Calculated properties

r²SCAN gives HfNi5 (F-43m) a cell volume per atom of 12.0 A^3/atom.
r2SCAN+rVV10 predicts that YbLiSb (Pnma) has a cell volume per atom of 23.2 A^3/atom.
r²SCAN predicts that PtMg2Sm (Cmcm) has a cell volume per atom of 22.2 A^3/atom.
HSE06 predicts that NiZnO2 (R-3m) has a cell volume per atom of 9.4 A^3/atom.
r²SCAN gives Al9Mg3O15N (Pm) a cell volume per atom of 9.4 A^3/atom.
r²SCAN predicts that Ni4Si (I4/m) has a cell volume per atom of 10.4 A^3/atom.
r²SCAN predicts that Mo4N3 (Imm2) has a cell volume per atom of 10.8 A^3/atom.
r²SCAN gives Pt3La2Ge (R-3m) a cell volume per atom of 20.0 A^3/atom.
HSE06 gives orthorhombic bismuth orthotantalate a cell volume per atom of 13.9 A^3/atom. When it is measured, the volume is 13.72 Å³/atom (diffraction).
r²SCAN gives NiLaN3 (C2/m) a cell volume per atom of 16.0 A^3/atom.
r²SCAN gives Al2Te2Se (Imm2) a cell volume per atom of 30.6 A^3/atom.
r²SCAN gives HfSe (P-6m2) a cell volume per atom of 19.3 A^3/atom.
r²SCAN predicts that Sc6SiS5 (C2/m) has a cell volume per atom of 18.2 A^3/atom.
HSE06 predicts that Cu3PSe2S2 (Pmn21) has a cell volume per atom of 19.1 A^3/atom.
r²SCAN predicts that Al9Co2Rb (P6/mmm) has a cell volume per atom of 17.7 A^3/atom.
r²SCAN predicts that InSiS3 (P1) has a cell volume per atom of 24.4 A^3/atom.
r²SCAN predicts that CdPt15Si24 (P3m1) has a cell volume per atom of 16.2 A^3/atom.
r2SCAN+rVV10 predicts that EuGe2-type calcium disilicide (P-3m1) has a cell volume per atom of 21.2 A^3/atom. Measurements on CaSi2 (P-3m1) find a volume of 22.25 Å³/atom (diffraction).
HSE06+D3 predicts that InHg2AgTe4 (I-42m) has a cell volume per atom of 32.9 A^3/atom.
r²SCAN gives V54O (P-4m2) (treated as non-magnetic) a cell volume per atom of 13.2 A^3/atom.
r²SCAN predicts that ZnCuAgSiTe4 (I-4) has a cell volume per atom of 28.2 A^3/atom.
B3LYP gives Cu7CaP8N16 (I-4) a cell volume per atom of 10.3 A^3/atom.
r²SCAN predicts that Na2SnSe3 (P21/c) has a cell volume per atom of 28.4 A^3/atom.
r²SCAN gives Heusler GaZrNi2 a cell volume per atom of 13.9 A^3/atom. Experimentally, it has a volume of 14.21 Å³/atom (diffraction).
r2SCAN+U gives VMn7Li16Te8O48 (R3) a cell volume per atom of 9.4 A^3/atom.
r2SCAN+D4 predicts that ScGeTe4 (Cmc21) has a cell volume per atom of 30.1 A^3/atom.
r²SCAN gives Be7TlSn8As16 (I-4) a cell volume per atom of 23.2 A^3/atom.
r2SCAN+rVV10 predicts that Ga3PdSm (I-4m2) has a cell volume per atom of 18.4 A^3/atom.
GGA-PBEsol predicts that Y4GeSe3 (I4/mmm) has a cell volume per atom of 23.4 A^3/atom.
r²SCAN predicts that ordered Mo3Ge0.25Si0.75 (Pmmm) has a cell volume per atom of 14.7 A^3/atom.
r2SCAN+rVV10 predicts that InBiS (Pnma) has a cell volume per atom of 28.8 A^3/atom.
r2SCAN+rVV10 predicts that TaBi3O7 (C2221) has a cell volume per atom of 14.7 A^3/atom.